CsAu3Se2 (P-3m1): calculated and measured properties

Volume: calculated: PBEsol 29.62 Å³/atom; HSE06 34.41 Å³/atom; HSEsol 30.68 Å³/atom; rMS-RPBEl 39 Å³/atom; SCAN 30.73 Å³/atom; PBE 34.56 Å³/atom; rev-vdW-DF2 30.12 Å³/atom; MACE-MPA-0 (machine-learned potential) 33.95 Å³/atom; WC 29.6 Å³/atom; r2SCAN 31.52 Å³/atom; PET-OMat-S (machine-learned potential) 34.69 Å³/atom; r²SCAN+rVV10 29.3 Å³/atom; RPBE 38.74 Å³/atom | experiment: 29.64 Å³/atom (diffraction)
Lattice constant c: calculated: r2SCAN 5.353 Å; PBE 5.708 Å; HSE06 5.763 Å; PBEsol 5.402 Å | experiment: 5.205 Å (diffraction)
Lattice constant a: calculated: HSE06 6.431 Å; PBE 6.483 Å; r2SCAN 6.387 Å; PBEsol 6.154 Å | experiment: 6.281 Å (diffraction)